orthorhombic SnPd
functional: vdW-DF2
density of states within about 0.2 eV of the Fermi level: 0.257 states/eV per atom

Cu4InGaAl2S8 in Amm2, -2% uniaxial strain along [100]
functional: GGA-PBEsol
electron effective mass: 0.16 electron masses

C4H6AuF6N2P in Pa-3, #205, -1% uniaxial strain parallel to [110]
functional: r2SCAN+D3(BJ)
volume: 11.2 Å³ per atom
measured: unstrained C4H6AuF6N2P (Pa-3): volume 11.80 Å³/atom (90 K, diffraction)

europium nickel copper arsenide Eu2NiCuAs2 in P-6m2, #187
functional: HSE
density of states within about 0.2 eV of the Fermi level: 0.269 states/eV per atom
spin polarisation near the Fermi level: 29.35 %
largest spin moment on one atom: 6.941 μB

CuLaOS in P4/nmm, #129
functional: GGA-PBEsol
volume: 16.2 Å³ per atom
measured: volume 17.00 Å³/atom (diffraction)

MnAl6Sn2 in P-62m
functional: r²SCAN
formation energy: 0.07 eV per atom

barium copper gallium sulfide BaCu2GaS4 in I-42m, #121
functional: r²SCAN
lattice constant a: 6.409 Å
lattice constant c: 8.216 Å
density: 4.551 g/cm³
mean distance to the nearest neighbour: 2.411 Å

PdNb2S6 in C2/m, at 1 GPa
functional: optB88-vdW
density of states within about 0.2 eV of the Fermi level: 0.170 states/eV per atom

YPdGa intermetallic in P-62m, #189, (0001) in-plane biaxial strain of -0.8%
functional: GGA-PBEsol
calculated band gap: 0.00 eV

cadmium lead oxide CdPbO3 in R-3, #148
functional: SevenNet-0 (machine-learned potential)
elastic constant C44: 26.52 GPa
Poisson's ratio (Hill average): 0.357
longitudinal speed of sound in a polycrystal: 4.289 km/s
transverse speed of sound in a polycrystal: 2.020 km/s
elastic Debye temperature: 276.1 K

ScTiHf2Pd12 intermetallic in I4/mmm, #139, -0.5% uniaxial strain parallel to [100]
functional: SevenNet-0 (machine-learned potential)
volume: 15.9 Å³ per atom

Be4FeSn in F-43m
functional: r²SCAN
hole mass (harmonic mean over directions): 0.406 m_e
shear modulus (Hill average): 106.2 GPa
Young's modulus (Hill average): 259.6 GPa
elastic constant C11: 321.0 GPa
elastic constant C12: 73.29 GPa

Ti4MnAu3 intermetallic in P4/mmm, #123
functional: DFT-LDA
remark: doubtful
formation energy: -0.43 eV per atom

cobalt nickel nitride Co4Ni4N in I4/mmm, #139
functional: GGA-PBEsol
magnetic moment: 0.82 μB per atom

BaRhCoSn2 in P4/nmm, on the lattice of BaRhIrSn2
functional: r²SCAN
reflectance at 589 nm: 51.45 %
refractive index at 589 nm: 2.391
extinction coefficient at 589 nm: 2.864
refractive index at 193 nm: 1.488
extinction coefficient at 193 nm: 1.818

MgScSn6 in P4/mmm
functional: GGA-PBEsol
remark: without LO-TO splitting
highest zone-center phonon: 164 cm⁻¹

CsRbZn2Bi2 intermetallic in P4mm, #99
functional: GGA-PBEsol
density: 6.331 g/cm³
mean distance to the nearest neighbour: 3.128 Å
lattice constant a: 4.832 Å
lattice constant c: 8.618 Å
mean distance from the Zn site to its 4 nearest neighbours: 2.864 Å

Ge2HgS2Te in P-3m1, #164, at 3 GPa
functional: r²SCAN
lattice constant a: 3.954 Å
lattice constant c: 9.483 Å
density: 6.954 g/cm³
mean distance to the nearest neighbour: 2.724 Å
shortest distance from S to its first shell of neighbours: 2.669 Å
longest distance from S to its first shell of neighbours: 2.773 Å

La2PdNiPb2 intermetallic in P-6m2, #187
functional: GGA-PBEsol
elastic constant C33: 66.21 GPa
elastic constant C44: 40.77 GPa
Poisson's ratio (Hill average): 0.328
longitudinal speed of sound in a polycrystal: 3.355 km/s
transverse speed of sound in a polycrystal: 1.697 km/s
elastic Debye temperature: 196.5 K

Ca4N2HBr in R-3m, #166
functional: SevenNet-l3i5 (machine-learned potential)
elastic constant C44: 29.33 GPa
Poisson's ratio (Hill average): 0.241
longitudinal speed of sound in a polycrystal: 5.771 km/s
transverse speed of sound in a polycrystal: 3.371 km/s
elastic Debye temperature: 420.5 K

cadmium zinc titanium selenide CdZnTiSe4 in I-4, #82
functional: GGA-PBEsol
electron effective mass: 0.65 electron masses

lead hafnium zirconium oxide Pb2HfZrO6 in Fm-3m, #225
functional: AM05
electron effective mass: 0.27 electron masses

BaFe2Ga5 intermetallic in Immm, #71
functional: GGA-PBEsol
bulk modulus: 63 GPa

PdCu3Au intermetallic in Cm, #8, at 12 GPa
functional: r2SCAN-L
calculated band gap: 0.00 eV